{"formula": "Hf2MoPd", "sg": "Fm-3m", "xc": "DFT-r2SCAN", "total magnetic moment per atom [μB per atom]": 0.00}
{"formula": "Al₃CuP₂Se₂", "sg": "P4̄m2, no. 115", "xc": "DFT-r2SCAN", "bulk modulus B [GPa]": 81}
{"formula": "C₄Hf₂Ti₃", "sg": "C2/m, no. 12", "case": "(001) surface", "xc": "DFT-r2SCAN", "workfunction [eV]": 3.32}
{"formula": "BeCdSe₂", "sg": "I4̄2d, no. 122", "xc": "DFT-r2SCAN", "shear elastic modulus [GPa]": 30, "Young's modulus [GPa]": 77}
{"formula": "Pt₂Tl₃", "sg": "R3̄c, no. 167", "case": "(112̄0) surface", "xc": "DFT-r2SCAN", "workfunction [eV]": 3.90}
{"formula": "CoHPO₃·H₂O", "sg": "Pca2₁, no. 29", "xc": "r2SCAN+rVV10", "bulk modulus B [GPa]": 54}
{"formula": "LaMn2GeN", "sg": "Cmcm", "xc": "r2SCAN+rVV10", "total magnetic moment per atom [μB per atom]": 0.00}
{"formula": "Ba₂₄Hf₅O₃₆Ru", "sg": "P3̄, no. 147", "xc": "DFT-r2SCAN", "formation energy from the elements [eV per atom]": -3.01}
{"formula": "HfSe₅", "sg": "Cmcm, no. 63", "xc": "r2SCAN+D4", "shear elastic modulus [GPa]": 14, "Young's modulus [GPa]": 37}
{"formula": "CrAsO4", "sg": "Pnma", "xc": "r2SCAN+rVV10", "largest atom-resolved magnetic moment [μB]": 2.37, "μ_0M_s [T]": 0.00, "energy by which FM order is favored over the best competing order [meV per magnetic atom]": -1}
{"formula": "N₆Sn₂Sr₅", "sg": "C2/c, no. 15", "case": "(112) surface", "xc": "DFT-r2SCAN", "surface formation energy [J/m2]": 0.86}
{"formula": "Zr2CoP", "sg": "P21/m", "case": "(111) surface", "xc": "r2SCAN+rVV10", "surface formation energy [J/m2]": 1.92}
{"formula": "BeLiP", "sg": "P4/nmm, no. 129", "xc": "DFT-r2SCAN", "V/N [Å³/atom]": 13.0, "measured": "volume 13.15 Å³/atom (diffraction)"}
{"formula": "As₄C₃", "sg": "P4̄3m, no. 215", "case": "spin-restricted", "xc": "DFT-r2SCAN", "formation energy from the elements [eV per atom]": 0.87}
{"formula": "α-P₂Zn", "case": "Li interstitial (Liᵢ)", "xc": "the study of a defect in DD-RSH-CAM (with r2SCAN's lattice and size correction)", "EC − ED (DD-RSH-CAM) [eV]": 0.20, "deepest defect level from the nearest band edge (DD-RSH-CAM) [eV]": 0.20}
{"formula": "Sr2AlSbO6", "sg": "Fm-3m", "xc": "DFT-HSE06", "computed direct band gap [eV]": 4.13, "computed Eg^SOC [eV]": 4.13}
{"formula": "AsGa₄P₃", "sg": "Amm2, no. 38", "case": "(111) surface", "xc": "r2SCAN+rVV10", "surface formation energy [J/m2]": 1.19}
{"formula": "BiInTe₂", "sg": "R3̄m, no. 166", "case": "neutral In vacancy (V_In), at the In-rich extreme", "xc": "r2SCAN+rVV10", "formation enthalpy [eV]": 0.28}
{"formula": "Ga₂MgRu", "sg": "Cmcm, no. 63", "xc": "DFT-r2SCAN", "V/N [Å³/atom]": 16.1}
{"formula": "As₇Ca₈F₈Mg₈O₃₂P", "sg": "C2, no. 5", "xc": "r2SCANh", "V/N [Å³/atom]": 12.0}
{"formula": "Co₃Ir₇", "sg": "C2/m, no. 12", "case": "dilute Bi impurity", "xc": "DFT-r2SCAN", "solution energy of Bi [eV]": 2.08, "Bi solution enthalpy at saturation [eV]": 2.16, "V(cell with one Bi solute) − V(pristine cell) [Å3]": 8.9}
{"formula": "F₄₈Hf₇Sn₈Ta", "sg": "I4/mmm, no. 139", "xc": "r2SCAN0", "density ρ [g cm⁻³]": 4.08, "energy relative to competing phases [meV/atom]": 95}
{"formula": "Fe7Co2", "sg": "P-3m1", "xc": "DFT-r2SCAN", "density ρ [g cm⁻³]": 8.19, "energy relative to competing phases [meV/atom]": 11, "cohesion energy [eV per atom]": 4.79, "Fermi-level density of states [per eV per atom]": 0.33}
{"formula": "SbTe₂", "sg": "P3̄m1, no. 164", "case": "(011̄3) surface", "xc": "r2SCAN+rVV10", "surface formation energy [J/m2]": 0.26}